Computed values

When MgO (Fm-3m) is measured, the volume is 9.31 Å³/atom (296 K, diffraction). At the GGA-PBE level, MgO shows a volume of 10 Å³ per atom.
According to r²SCAN, Hf3Ta2Ir3 [P63/mcm] has an energy above competing phases of 15 meV/atom and a states at Fermi level of 0.83 per eV per atom.
Experiment gives SrB4O7 (Pmn21) an optical gap of 10.33 eV (orthorhombic Pmn21, optical absorption edge). At the DD-r2SCANH with spin-orbit coupling level, SrB4O7 [Pmn21] shows a theoretical band gap of 11.2 eV.
At the r2SCAN+U level, Cs<sub>2</sub>CrI<sub>2</sub>Cl<sub>4</sub> [I4/mmm] shows a net moment of 0.2 μB per atom.
At the the learned potential PET-MAD, at its own relaxed structure and not DFT's level, CuPa2O6 [P21/c] shows a volume in a learned potential, at its own relaxed structure of 12.59 Å³ per atom, a formation energy in a learned potential, at its own relaxed structures of -3.133 eV per atom and an energy above rivals in a learned potential, at its own relaxed structures of 34 meV per atom.
According to r²SCAN, RhAuSnBi3 [Cm] has a volume of 25 Å³ per atom.
At the r²SCAN level, SmCd2Ga2 [Pmma] (remark: 4f moments left out) shows a net moment of 0.0 μB per atom.
According to r²SCAN, CaMnP2 [P21/m] has a theoretical band gap of 0.0 eV.